Simulation summary

CuBeCl4 in P-4m2
functional: PBE+D3(BJ)
density: 2.862 g/cm³
mean distance to the nearest neighbour: 2.148 Å
lattice constant a: 3.381 Å
lattice constant c: 10.88 Å
mean distance from the Be site to its 4 nearest neighbours: 2.060 Å

YSc4InN6 in C2
functional: revPBE
computed smallest direct gap: 1.484 eV

Ag3Au5 in I4/mmm, +2% biaxial strain in the (110) plane, other dimensions held
functional: DFT-PBEsol
remark: doubtful: the k-mesh, or the interpolation on it, may be too coarse
density of states within about 0.2 eV of the Fermi level: 0.283 states/eV per atom

HgZn4S3Se2 in Cm, biaxial ε∥ = -1%, (0001) plane
functional: WC
energy relative to the unstrained cell: 1.504 meV/atom
mean in-plane stress, positive in tension: -1.202 GPa

MgNiO2 in R-3m
functional: PW91
electron effective mass: 1.88 m_e

LuEu2Ge3 in Fddd
functional: PBE+U
volume: 26.1 Å³/atom

Mn2Sb2O5 in P-3m1
functional: DFT-PBEsol
largest spin moment on one atom: 4.358 μB

SiC7 in P-43m, biaxial ε∥ = +0.8%, (001) plane
functional: PET-OMat-S (machine-learned potential)
remark: without LO-TO splitting
highest zone-center phonon: 1183 cm-1

MoC in P3m1
functional: DFT-r2SCAN
volume: 11.9 Å³/atom

KLaHfNbO6 in F-43m
functional: MACE-MPA-0 (machine-learned potential)
formation energy: -3.07 eV/atom

L21 Ni2MnIn
functional: DFT-PBEsol
magnetic moment: 1.07 μB/atom
observed: saturation moment per atom = 1.1 μB (powder, ground-state spontaneous magnetisation)

HfSiCN in R3m
functional: rev-vdW-DF2
density of states within about 0.2 eV of the Fermi level: 0.253 states/eV per atom
mean Fermi velocity: 6.503 10⁵ m/s

rock-salt NbC, biaxial ε∥ = -1.6%, (001) plane
functional: PET-OMat-S (machine-learned potential)
remark: without LO-TO splitting
highest zone-center phonon: 534 cm-1
observed: unstrained NbC (Fm-3m): zone-centre TO phonon = 17 THz (zone-centre optical mode, TO and LO not distinguished)

SnSi3O8 in P3
functional: HSE06@PBE
computed band gap: 5.32 eV

CsInP2S6 in Imm2
functional: PET-OMat-S+D3(BJ) (machine-learned potential)
remark: without LO-TO splitting
highest zone-center phonon: 626 cm-1

Sn2Si3Ge4C in P3m1
functional: DFT-PBE
volume: 22.5 Å³/atom

BaSrTi2O6 in R3m, biaxial ε∥ = -0.8%, (0001) plane
functional: optB88-vdW
remark: doubtful
hole mass (harmonic mean over directions): 1.621 m_e

hexagonal close-packed Pd, under +4.5% shear between [1-100] and [0001]
functional: MEAM (force field)
lowest optical phonon at the zone centre (negative if imaginary): 83.54 cm⁻¹

NbCrAlC in P-6m2, +2.4% biaxial strain in the (11-20) plane, other dimensions held
functional: MS2
density of states within about 0.2 eV of the Fermi level: 0.613 states/eV per atom

Ti2Pt2SiGe in P-4m2, -1.6% biaxial strain in the (001) plane
functional: DFT-PBE
lattice constant a: 4.133 Å
lattice constant c: 12.14 Å
density: 9.400 g/cm³
mean distance to the nearest neighbour: 2.553 Å
shortest distance from Pt to its first shell of neighbours: 2.531 Å
longest distance from Pt to its first shell of neighbours: 2.596 Å

TiTaCo2Al8 in Imm2
functional: PET-OMat-S (machine-learned potential)
bulk modulus: 124 GPa

CuAu-ordered InGaSb2, [100] axis strained uniaxially by +1.2%
functional: MACE-MPA-0 (machine-learned potential)
volume: 33.0 Å³/atom

AgCu5Al2 in R-3m
functional: rev-vdW-DF2
density of states within about 0.2 eV of the Fermi level: 0.272 states/eV per atom

TiNb2MoN4 in P3m1
functional: DFT-PBEsol
computed band gap: 0.00 eV